Simulation summary

Within PBEsol, PrBC (I4mm) is found to have a theoretical density of 6.019 g/cc, a mean NN distance of 1.761 Å, a unit-cell edge length a of 3.745 Å, a unit-cell parameter c of 6.442 Å and a mean bond length between the Pr site and its 10 nearest neighbours of 2.696 Å.
Within PBE, ScWSiGe (Pmc2<sub>1</sub>) (remark: doubtful: it includes the strain energy of another functional's geometry) is found to have a formation energy from the elements of -0.2 eV atom⁻¹.
Within r²SCAN+D3(BJ), Pt<sub>4</sub>S<sub>3</sub>Se<sub>5</sub> (P3m1) (+2.4% (0001) biaxial strain) is found to have a density of states within about 0.4 eV of the Fermi energy of 0.198 states/eV per atom, an energy relative to the unstrained structure of 13.13 meV atom⁻¹ and an average in-plane stress (tensile positive) of 4.298 GPa.
Within MEAM (force field), Co<sub>2</sub>Al<sub>5</sub> (P6<sub>3</sub>/mmc) (+1.6% (0001) biaxial strain) is found to have an energy relative to the unstrained structure of 3.299 meV atom⁻¹ and an average in-plane stress (tensile positive) of 2.350 GPa.
Within r2SCAN, Nb<sub>3</sub>TiN<sub>4</sub> (P-6m2) (fixed Nb<sub>3</sub>VN<sub>4</sub> cell) is found to have a density of states within about 0.2 eV of the Fermi energy of 0.310 states/eV per atom.
Within r2SCAN, KMnOF<sub>3</sub> (Pbam) is found to have a magnetic moment of 0.5 μ_B/atom.
Within EAM (force field), hcp Ag (P6<sub>3</sub>/mmc) (relaxed from hcp) is found to have a Debye temperature derived from elastic moduli of 241.1 K. Measurements on Ag (phase not stated) find a Debye temperature of 215 K (35 to 873 K, calorimetric, mean value fitted over temperature range).
Within PBEsol, Sc3InN4 (Cmmm) is found to have a cell volume per atom of 12 Å³ per atom.
Within r2SCAN, MgZn<sub>5</sub>O<sub>6</sub> (Cm) is found to have a harmonic average of the effective mass of holes over crystal directions of 0.707 m_0.
Within PBEsol, ZrTiSe<sub>4</sub> (P-4m2) is found to have a cell volume per atom of 22 Å³ per atom. Measurements on ZrTiSe4 (P2/m) find a volume of 23.13 Å³/atom (diffraction).
Within PBEsol, NiGe (P63/mmc) is found to have a cell volume per atom of 14 Å³ per atom. Measurements on NiGe (Pnma) find a volume of 13.40 Å³/atom (diffraction).
Within PBE, ZrVSi<sub>2</sub> (Pmmm) is found to have an aggregate shear-wave velocity V<sub>S</sub> of 3.131 km/s and a Debye temperature derived from elastic moduli of 418.4 K.
Ge2BiSbS5 (Cm) (-0.5% uniaxial strain along [001]) was studied in PBEsol, where its calculated minimum direct band gap equals 0.258 eV.
Within LDA, In4PAsSb2 (Aem2) is found to have a theoretical density of 5.657 g/cc, a mean NN distance of 2.612 Å, a unit-cell edge length a of 8.785 Å, a b lattice parameter of 8.762 Å and a unit-cell parameter c of 12.34 Å.
ScAg2 (I4/mmm) was studied in PBE, where its product of resistivity and electron mean free path in the ab plane equals 16.26 10⁻¹⁶ Ω m² and its c-axis resistivity–mean free path product equals 16.25 10⁻¹⁶ Ω m².
SnGe<sub>2</sub>SeTe<sub>2</sub> (P3m1) (applied [0001]–[1-100] shear of +3.6%) was studied in LDA, where its energy relative to the unstrained structure equals 4.634 meV atom⁻¹ and its shear component of the stress tensor equals 1.580 GPa.
rhombohedral KNbO<sub>3</sub> was studied in PBEsol, where its calculated E<sub>g</sub> equals 2.1 eV.
Na<sub>5</sub>F<sub>3</sub>Cl<sub>2</sub> (R-3m) (at 3 gigapascals) was studied in r2SCAN, where its calculated E<sub>g</sub> equals 5.0 eV.
Al<sub>2</sub>PAs (R3m) (+1.2% (0001) biaxial strain) was studied in PET-OMat-S (machine-learned potential), where its cell volume per atom equals 23 Å³ per atom.
Within PBE, NbW<sub>2</sub>Mo<sub>3</sub> (Cmm2) (-3% (010) biaxial strain) is found to have a density of states within about 0.2 eV of the Fermi energy of 0.511 states/eV per atom, an energy relative to the unstrained structure of 46.31 meV atom⁻¹ and an average in-plane stress (tensile positive) of -15.48 GPa.
Within PET-OMAD-S+D3(BJ) (machine-learned potential), Li<sub>5</sub>AgCl<sub>6</sub> (C2/m) is found to have a formation energy from the elements of -1.7 eV atom⁻¹.
W3Ni2Al4 (C222) was studied in EAM (force field) (remark: without LO-TO splitting), where its ω<sub>max</sub>(Γ) equals 317 cm^-1.
cubic BaZrO<sub>3</sub> (Pm-3m) (at 3 gigapascals) was studied in PBE0@PBE, where its calculated E<sub>g</sub> equals 5.7 eV. Experiment gives BaZrO3 (Pm-3m) at ambient pressure a band gap of 4.97 eV (powder, 295 K, diffuse reflectance).
MgBe2N2 (P-3m1) was studied in PBEsol+D3, where its cell volume per atom equals 8 Å³ per atom. As measured, it has a volume of 7.70 Å³/atom (diffraction).
wurtzite AlSb (+0.5% (11-20) biaxial strain) was studied in WC, where its energy relative to the unstrained structure equals 0.507 meV atom⁻¹ and its average in-plane stress (tensile positive) equals 0.540 GPa.
Within PBEsol, TaAl<sub>2</sub> (P6<sub>2</sub>22) (at 8 gigapascals) is found to have a density of states within about 0.2 eV of the Fermi energy of 0.674 states/eV per atom.
Within PET-OMat-S (machine-learned potential), omega-Zr is found to have an elastic stiffness c44 of 33.86 GPa, a polycrystalline Poisson's ratio ν (Hill average) of 0.304, a polycrystalline longitudinal elastic wave velocity v<sub>l</sub> of 4.838 km/s, an aggregate shear-wave velocity V<sub>S</sub> of 2.565 km/s and a Debye temperature derived from elastic moduli of 299.4 K. Measurements on it find a Poisson's ratio of 0.311 (ultrasonic velocities), a longitudinal speed of sound of 4.996 km/s (polycrystal, ultrasonic interferometry at about 7-11 GPa), a transverse speed of sound of 2.616 km/s (polycrystal, ultrasonic interferometry at about 7-11 GPa) and a Debye temperature of 306.1 K (polycrystal, from elastic constants, from ultrasonic speeds at about 7-11 GPa).
KBiHf<sub>2</sub>O<sub>6</sub> (Fm-3m) was studied in PBEsol, where its formation energy from the elements equals -2.6 eV atom⁻¹.
Within HSE06, a two-dimensional structure of Hf<sub>6</sub>S<sub>10</sub>TeSe is found to have a calculated minimum direct band gap of 1.395 eV.
Within PBEsol, PdTe<sub>2</sub> (P-3m1) (-3% (0001) biaxial strain) is found to have a calculated E<sub>g</sub> of 0.0 eV. As measured, unstrained PdTe2 (C6, P-3m1) has a band gap of 0 eV (a metal, no gap).
SiSn (Pmma) was studied in LDA, where its cell volume per atom equals 21 Å³ per atom.
Hf<sub>6</sub>Ni<sub>16</sub>Sn<sub>6</sub>Ge (Fm-3m) was studied in PBE, where its formation energy from the elements equals -0.4 eV atom⁻¹.